Computed values

formula & symmetry & case & method & remark & result & lab value \\
\hline
In$_2$AlAs$_2$Sb & Imm2 & - & PET-OMat-S (machine-learned potential) & - & wavenumber of the lowest-lying optical phonon at the Brillouin zone centre (negative if imaginary) 47.26 1/cm & - \\
rock-salt LaSe & - & - & SCAN & - & V/N 28 Å³ per atom & volume 27.82 Å³/atom (diffraction) \\
α-CsSnI$_3$ & - & +1% uniaxial strain parallel to [001] & r2SCAN meta-GGA & - & V/N 49 Å³ per atom & unstrained CsSnI3 (Pnma): volume 43.59 Å³/atom (300 K, diffraction) \\
Al2PAs & R3m & +3% uniaxial strain along [0001] & DFT (PBEsol) & without LO-TO splitting & highest optical phonon frequency at Γ 406 1/cm & - \\
HfZrNb2N4 & Pmm2 & - & WC & - & electronic density of states near the Fermi level (within about 0.2 eV) 0.436 states/eV per atom & - \\
fcc Ir & - & - & r2SCAN meta-GGA & - & electronic density of states near the Fermi level (within about 0.2 eV) 0.904 states/eV per atom; avg. Fermi velocity v$_F$ 7.981 10⁵ m/s; polycrystalline shear modulus in the Voigt-Reuss-Hill approximation 238.3 GPa; Hill-averaged Young's modulus 590.6 GPa; single-crystal elastic constant C11 634.4 GPa; single-crystal elastic constant C12 249.6 GPa & shear modulus 209.7 GPa, Young's modulus 528 GPa (fcc, 293 K), C11 580 GPa (single crystal, 300 K), C12 242 GPa (single crystal, 300 K) \\
MnIn2TiO6 & P-6m2 & -3% uniaxial strain along [11-20], other dimensions held & MACE-MPA-0 (machine-learned potential) & - & strain-induced change in total energy 7.994 meV/atom; uniaxial tensile stress (negative in compression) -6.970 GPa & - \\
CdHg3Te4 & P-43m & - & PET-MAD-S 1.6 (machine-learned potential) & - & longitudinal acoustic velocity (polycrystalline average) 2.613 km s⁻¹; v$_t$ (polycrystal) 1.070 km s⁻¹; Debye temperature (elastic) 109.8 K & - \\